Calculated properties

Compound	Space group	System	Functional	Remark	Result	experiment
MoWS₂Se₂	Pm	ε_biax = -4.5% in the (001) plane	GFN1-xTB (tight binding)	doubtful: it relaxed to a cell whose proportions differ from the given one's by over 8%	calculated min. direct gap 1.311 eV	MoWS2Se2 (alloy, P63/mmc): optical gap = 1.74 eV (nanostructure, UV-Vis absorbance)
C15 Zn₂Hf	-	-	DFT-r2SCAN	without LO-TO splitting	highest phonon wavenumber at q = 0 (without LO–TO splitting) 281 cm^-1	-
ordered Hf₀.₅Zr₀.₅O₂	Pmn2₁	at 20 GPa	DFT-PBE	-	volume 11.7 Å^3/atom	-
BiTeCl	P6₃mc	uniaxial strain ε = +1.5% along [0001]	DFT (LDA)	-	average electron effective mass 0.18 mₑ	BiTeCl (P63mc): electron mass = 0.2 m_e (doped, in the basal plane, Shubnikov-de Haas oscillations)
AlKTe₂	I4/mcm	ε_biax = +1% in the (001) plane	GLLB-SC	-	calculated min. direct gap 3.318 eV	-
CrZrN₂	P4/mmm	-	DFT (LDA)	-	volume 10.3 Å^3/atom	-
chalcopyrite GaAgSe₂	-	ε_biax = -3.6% in the (001) plane	DFT (LDA)	-	elastic strain energy 11.78 meV/atom; average of the two in-plane principal stresses (tension taken as positive) -2.238 GPa	-
Al₆P₄SbAs	Cm	-	PET-OMAD-S+D3(BJ) (machine-learned potential)	-	volume 21.5 Å^3/atom	-
ordered W₀.₅Mo₀.₅Co₃	P-6m2	uniaxial strain ε = -1% along [0001]	PET-OMat-S (machine-learned potential)	-	elastic strain energy 1.491 meV/atom; applied uniaxial stress (σ > 0 for tension) -4.152 GPa	-
TaW₃Si₅	Cm	-	DFT-r2SCAN	-	lattice parameter a 8.825 Å; b 3.278 Å; c lattice constant 9.348 Å; theoretical density 11.14 g/cm³; average distance from each atom to its closest neighbor 2.544 Å; lattice parameter β (conventional cell) 105.8 °	-
NiCu3Al4	Pmmm	-	TPSS	doubtful: the k-mesh, or the interpolation on it, may be too coarse	density of states within about 0.2 eV of the Fermi energy 0.209 states/eV per atom	-
PdNi₂TaTi₂Ge₃	Amm2	ε_biax = -0.75% in the (001) plane	DFT-PBEsol	doubtful: the average over energy may be far from the value at the Fermi level itself, and can even change the other way	density of states within about 0.2 eV of the Fermi energy 0.526 states/eV per atom	-
rock-salt ZnO	Fm-3m	-	rigid-ion Morse (force field)	-	bulk modulus B0 191 GPa	bulk modulus = 194 GPa (powder, 300 K, high-pressure X-ray diffraction)
AlNiCa₂O₅	Ima2	-	PBE+U	-	formation energy -2.74 eV/atom	-
MoSc₂N₂O₂	P-6m2	at 2.5 GPa	CHGNet 0.3.0 (machine-learned potential)	-	volume 12.2 Å^3/atom	-
RuCoPtSi6	P3m1	on the lattice of RuCoNiSi6	optB86b-vdW	-	density of states within about 0.2 eV of the Fermi energy 0.329 states/eV per atom	-
ReMoSe₃S	-	atomically thin sheet	DFT-PBEsol	-	lattice parameter a 6.320 Å; b 11.15 Å; average distance from each atom to its closest neighbor 2.455 Å; height difference Δz between the highest and lowest atoms 3.599 Å; d_min(Se–first shell) 2.490 Å; longest Se bond length in the first coordination shell 2.574 Å	-
HgPbSTe	P4/mmm	-	PET-OMAD-S (machine-learned potential)	-	modulus of rigidity (Hill average) 19.29 GPa; modulus of elasticity (Hill average) 51.34 GPa; νH 0.331; aggregate compressional wave velocity VP 2.953 km s⁻¹; isotropic aggregate VS 1.485 km s⁻¹; ΘD (elastic) 165.4 K	-
ordered Sb₂Te₀.₅Se₀.₅	P-3m1	uniaxial strain ε = +2.25% along [0001]	DFT-PBEsol	-	lattice parameter a 4.135 Å; c lattice constant 23.48 Å; theoretical density 6.626 g/cm³; average distance from each atom to its closest neighbor 2.928 Å; d_min(Se–first shell) 2.909 Å; longest Se bond length in the first coordination shell 3.181 Å	-
ordered Mg₀.₅Zn₀.₅Br₂	P2/m	-	PBE+D3(BJ)	-	theoretical density 4.404 g/cm³; average distance from each atom to its closest neighbor 2.639 Å; lattice parameter a 6.244 Å; b 3.776 Å; c lattice constant 6.546 Å; lattice parameter β (conventional cell) 90.10 °	-
AgCu4	C2/m	-	MACE-MPA-0 (machine-learned potential)	-	volume 13.3 Å^3/atom	-
ordered Sn₀.₅Si₀.₅O₂	P2₁	-	SevenNet-l3i5+D3(BJ) (machine-learned potential)	-	formation energy -2.09 eV/atom	-
ordered Mg₀.₅Zn₀.₅O	P3m1	uniaxial strain ε = +2% along [0001]	PET-OMAD-S+D3(BJ) (machine-learned potential)	-	volume 11.7 Å^3/atom	-
AlGaNP	Pmm2	uniaxial strain ε = -0.75% along [100]	DFT-PBEsol	-	longest Al bond length in the first coordination shell 1.954 Å; average Poisson strain 0.227 %	-
Mg₃GeO₄	Cm	-	DFT (LDA)	-	volume 10.5 Å^3/atom	-
SnSi7	P-43m	+1% uniaxial strain along [110]	DFT-r2SCAN	-	theoretical density 3.000 g/cm³; average distance from each atom to its closest neighbor 2.399 Å; d_min(Si–first shell) 2.380 Å; longest Si bond length in the first coordination shell 2.536 Å	-
half-Heusler HfNiSn	F-43m	-3% uniaxial strain along [111]	PET-MAD-S 1.6 (machine-learned potential)	-	volume 18.3 Å^3/atom	unstrained HfNiSn (F-43m): volume = 18.76 Å³/atom (diffraction)
LuNiZn	Pnma	-	DFT-PBE	-	largest single-site spin moment (m_max) 0.000 μB	-
ordered Ti₀.₅Hf₀.₅Si₂	F222	-	DFT-PBEsol	-	formation energy -0.61 eV/atom	-
FeSi	F-43m	-	CHGNet 0.3.0 (machine-learned potential)	-	energy relative to the P213 phase 1139 meV/atom	-
Ta2I	C2/m	-	DFT-PBEsol	-	isotropic aggregate VS 2.098 km s⁻¹; ΘD (elastic) 254.6 K	-
Co₂YSi	P6₃/mmc	-	DFT-PBE	-	largest single-site spin moment (m_max) 0.000 μB	-